compound & symmetry & system & experimental value & method & result \\
\hline
zircon-type ScVO4 & I41/amd & - & - & GGA-PBEsol & net moment 0.00 μB per atom \\
MoLi$_3$NaO$_5$ & Cc & - & - & at 0 K, r2SCAN+rVV10 & largest clamped Pockels coefficient r 4.18 pm/V; clamped n³r in the best direction 29.2 pm/V; largest clamped n³r over the permittivity along the field 2.16 pm/V \\
Th$_5$SbTe$_4$ & I4/m & - & - & r²SCAN & volume 31.7 Å³ per atom \\
Pt$_2$IrB$_3$ & P6$_3$/mmc & - & - & r²SCAN & density 15.73 g/cm³; energy above competing phases 223 meV/atom; cohesive energy 6.18 eV/atom; states at Fermi level 0.29 per eV per atom \\
AgAuZn2 & Fm-3m & - & - & r2SCAN, for the best-conducting or the mean polarisation & energy of the lowest plasmon for the best-conducting or the mean polarisation 11.54 eV \\
Li$_2$MoO$_5$H$_2$ & Cc & - & - & HSE & theoretical least direct gap 4.44 eV \\
niobium oxyphosphate (NbO(PO$_4$)) & P4$_2$/mbc & - & NbO(PO4) (P4/n): volume 11.97 Å³/atom (298 K, diffraction) & r²SCAN & volume 14.3 Å³ per atom \\
W$_2$VB$_4$ & Immm & - & - & r²SCAN & density 11.80 g/cm³; energy above competing phases 33 meV/atom; cohesive energy 6.99 eV/atom; states at Fermi level 0.30 per eV per atom \\
CuCaSi & P-6m2 & - & - & r²SCAN & volume 20.0 Å³ per atom \\
LiN & R-3m & temperature: 300 & - & Boltzmann equation in PET-MAD (on a structure that the potential relaxed and DFT didn't) & free path beyond which half of the heat is carried at 300 K by the Boltzmann equation in a learned potential 5.3 nm \\
K$_3$SiF$_7$ & P4/mbm & - & - & r2SCAN+rVV10 & energy of formation -3.37 eV per atom \\
Pd$_2$B & I4$_1$/amd & - & - & GGA-PBEsol & net moment 0.00 μB per atom \\
Cu$_2$SrSi & R-3m & - & - & r²SCAN & density 5.16 g/cm³; cohesive energy 3.88 eV/atom; states at Fermi level 0.30 per eV per atom \\
AcS3 & P63/m & no spin & - & r²SCAN & volume 39.8 Å³ per atom \\
TlK$_2$Cl$_3$ & C2/m & - & - & HSE & theoretical band gap 4.60 eV \\
Pb$_2$SeBr$_2$ & Pnma & - & - & HSE & theoretical least direct gap 2.36 eV \\